When Li(H2SeO3)(HSeO3) (Pc) is measured, the optical gap is 4.9 eV (single crystal, 298 K, approximate value, optical absorption edge). Within HISS, Li(H2SeO3)(HSeO3) (Pc) (on the r2SCAN structure) is found to have a theoretical band gap of 6.6 eV.
In experiments on Ca2Fe2O5 (Pnma), the volume is 12.38 Å³/atom (diffraction). Ca$_2$Fe$_2$O$_5$ (Pnma) was studied in HSEsol, where its V/N equals 12 A^3/atom.
Experiment gives VSi2 (P6422) a formation enthalpy of -122.2 kJ/mol (hexagonal, 298 K). Within MS2, C40 VSi2 (P6422) is found to have an enthalpy of formation of -0.4 eV per atom.
monoclinic InNbO$_4$ was studied in vdW-DF3-opt2, where its polycrystalline shear modulus G equals 63.9 GPa, its E$_{iso}$ equals 170 GPa, its polycrystalline Poisson's ratio ν equals 0.333, its stiffness matrix element C11 equals 245 GPa, its stiffness matrix element C12 equals 143 GPa and its stiffness matrix element C13 equals 142 GPa.